| Formula | Space group | System | Functional | Remark | Volume [Å³ per atom] | measured |
|---|---|---|---|---|---|---|
| NiSc0.767Al0.233 | Pm-3m, No. 221 | random alloy | DFT (r2SCAN) | - | 15 | - |
| Sr2Ru0.267Rh0.733O4 | I4/mmm, No. 139 | random alloy | DFT (r2SCAN) | - | 14 | - |
| V4As3 | C2/m | - | DFT (r2SCAN) | - | 16 | volume = 15.09 Å³/atom (diffraction) |
| Bi1.8La0.2Sn2O7 | Fd-3m, No. 227 | random alloy | DFT (r2SCAN) | The cell didn't keep the structure that is given, since the atoms of one kind of site moved 0.35 Å together, so its values are those of a distorted form | 14 | - |
| monoclinic strontium niobium vanadium oxide SrNb2V2O11 | Cm, No. 8 | - | DFT (r2SCAN) | - | 15 | - |
| InNb0.25Ta0.75O4 | P2/c, No. 13 | random alloy | DFT (r2SCAN) | - | 12 | - |
| monoclinic silver orthovanadate | - | - | DFT (r2SCAN) | - | 14 | volume = 14.58 Å³/atom (100 K, diffraction) |
| Ti3Al0.5Ga0.5 | P6_3/mmc, No. 194 | random alloy | DFT (r2SCAN) | - | 16 | - |